First-principles data

We ran r²SCAN on the (10-10) surface plane of Ta5NbN6 in P-62m (9.0 Å thick layer) and found that its work function is 4.6 eV.
When ZnO in P42/mnm (under +3% of biaxial strain in the (001) plane) is calculated with HSE03, the calculated widest band gap in the vicinity of the Fermi level is 2.134 eV and the calculated occupied-unoccupied gap is 2.134 eV. Measurements on unstrained ZnO (hexagonal) find a band gap of 3.3 eV (4 K, direct).
We ran GGA-PBE on the (11-20) surface plane of CaAl2PbSi in P3m1 (6.5 Å thick layer) and found that its specific surface energy is 0.6 J/m².
We ran GGA-PBE on a neutral O-site vacancy (V_O) (site 3 of 4) in Re2MoO9 in Cmmm (24-atom simulation cell) and found that its mean outward displacement of first-shell atoms from the defect site is 0.101 Å and its largest displacement of a host atom is 0.101 Å.
We ran GGA-PBE on B2 CoFe in Pm-3m and found that its cell volume per atom is 12 Å^3/atom. When it is measured, the volume is 11.66 Å³/atom (diffraction).
When PrYAl4 in F-43m is calculated with GGA-PBEsol, the density of electronic states g(E) within roughly 0.4 eV on either side of the Fermi level is 1.585 states/eV per atom, the spin polarization near the Fermi level is 63.87 % and the largest on-site spin moment is 2.091 μB.
We ran r²SCAN+D3(BJ) on WSSe in Pm and found that its a is 5.592 Å, its b is 3.231 Å and its lattice constant c is 12.80 Å.
When ordered YTa0.5Nb0.5O4 in C2 is calculated with rSCAN, the calculated widest band gap in the vicinity of the Fermi level is 4.108 eV and the calculated occupied-unoccupied gap is 4.108 eV.
We ran SevenNet-l3i5 (machine-learned potential) on ordered NaTa0.5Nb0.5O3 in C2 and found that its elastic Debye temperature θ_D is 310.5 K.
We ran PBE+D3(BJ) on a neutral Ti self-interstitial (Ti_i) in ordered Hf0.5Ti0.5S0.5Se1.5 in P3m1 (24-atom simulation cell) and found that its density of electronic states g(E) within roughly 0.4 eV on either side of the Fermi level is 0.425 states/eV per atom.
When Ru2CSi in P21 is calculated with PET-MAD-S 1.6 (machine-learned potential), the cell volume per atom is 12 Å^3/atom.
We ran GGA-PBEsol on the (001) surface of PbBi in Fm-3m (12.8 Å film) and found that its average nearest-neighbour interatomic distance is 3.131 Å, its separation of the film's two opposite outermost atomic planes is 10.74 Å and its minimum nearest-neighbour distance is 3.105 Å.
When B2 CoTi is calculated with r²SCAN (remark: doubtful), the spin polarization near the Fermi level is 66.48 %.
We ran GGA-PBEsol on Mo incorporated on the Nb sublattice (Mo_Nb) in TiNbB2 in Amm2 (substituted fraction x = 1/7) (remark: doubtful: it relaxed to a cell whose proportions differ from the given one's by over 8%) and found that its substitution energy E_sub is 0.0 eV.
We ran GGA-PBEsol on FeCoNi in I4mm and found that its ΔH_f is 0.0 eV atom⁻¹.
When N substituting for O in Li8HfO6 in R-3 (16.7% N) is calculated with HSE06@PBE, the calculated widest band gap in the vicinity of the Fermi level is 3.540 eV, the calculated occupied-unoccupied gap is 1.922 eV, the total spin magnetic moment of the cell is 1 μB and the largest on-site spin moment is 0.262 μB.